BiScO3 [#148] by rVV10 (remark: without LO-TO splitting) -> highest-frequency Γ mode without LO–TO splitting 555 cm-1
alpha-Bi2SeO5, (001) plane strained biaxially by +3% by SevenNet-l3i5+D3(BJ) (machine-learned potential) -> volume per atom 17 Å³/atom; vs experiment: unstrained Bi2SeO5 (Aem2): volume 15.91 Å³/atom (293 K, diffraction)
ScCoNiB2 [#119], fixed YCoNiB2 cell by WC -> mean density of states in a window of roughly ±0.2 eV centred on EF 0.473 states/eV per atom
chalcostibite CuSbS2 [#62] by PET-OMat-S (machine-learned potential) -> volume per atom 21 Å³/atom; vs experiment: volume 20.70 Å³/atom (diffraction)
NaLi2Ta3O6 [Cm] by DFT-r2SCAN (remark: doubtful) -> CBM effective mass 1.29 mₑ
PF3 [#40] by HSE06+BSE -> Eb^exc of the direct-exciton ground state 2.827 eV, lowest dipole-allowed exciton energy 4.629 eV, index of refraction at 589 nm (excitons included) 1.536
MoPt [#187], fixed MoRu cell by optB88-vdW -> ρλ perpendicular to the c-axis 6.114 10⁻¹⁶ Ω m², bulk resistivity × MFP, c direction 6.112 10⁻¹⁶ Ω m²
Ag10InSn [#12], (001) plane strained biaxially by -3% by DFT-PBEsol (remark: without LO-TO splitting) -> highest-frequency Γ mode without LO–TO splitting 175 cm-1
SiSn [#186], (0001) plane strained biaxially by -1% by DFT (LDA) -> strain energy 2.535 meV/atom, mean in-plane stress σ∥ (positive = tensile) -1.533 GPa
K3Na3SbAs2H3 [#146] by r2SCAN+D3(BJ)-ATM (remark: doubtful: it includes the strain energy of another functional's geometry) -> enthalpy of mixing ΔH_mix from the P3m1 end members KNaSbH and KNaAsH 2.855 meV/atom
WPt2 [#71], -2.25% uniaxial deformation along [100], cell otherwise fixed by r2SCAN+SOC -> mean density of states in a window of roughly ±0.2 eV centred on EF 0.514 states/eV per atom, mean Fermi velocity ⟨vF⟩ 5.802 10⁵ m/s, strain energy 13.47 meV/atom, uniaxial stress σ (positive in tension) -13.38 GPa
Mg2Ge [#129] by vdW-DF3-opt2 -> formation enthalpy -0.2 eV/atom; vs experiment: Mg2Ge (cubic, Fm-3m): formation enthalpy -115.2 kJ/mol (298 K)
PdInO2 [#166] by DFT-PBEsol -> direction-averaged ρλ 27.97 10⁻¹⁶ Ω m², ρλ perpendicular to the c-axis 19.07 10⁻¹⁶ Ω m², bulk resistivity × MFP, c direction 424.2 10⁻¹⁶ Ω m², νH 0.361, longitudinal wave speed cL in a polycrystal 5.158 km/s, transverse sound velocity vt of the polycrystalline aggregate 2.403 km/s
RbLiZrF6 [#149] by DFT-HSE06 (remark: doubtful) -> orientationally averaged effective hole mass (harmonic average) 6.894 mₑ
CaCdAsH [#186] by DFT-r2SCAN (remark: without LO-TO splitting) -> highest-frequency Γ mode without LO–TO splitting 1359 cm-1
InGa2AlSb4 [P-42m] by MACE-MPA-0 (machine-learned potential) -> lowest zone-center optical phonon frequency (negative if imaginary) 49.90 cm-1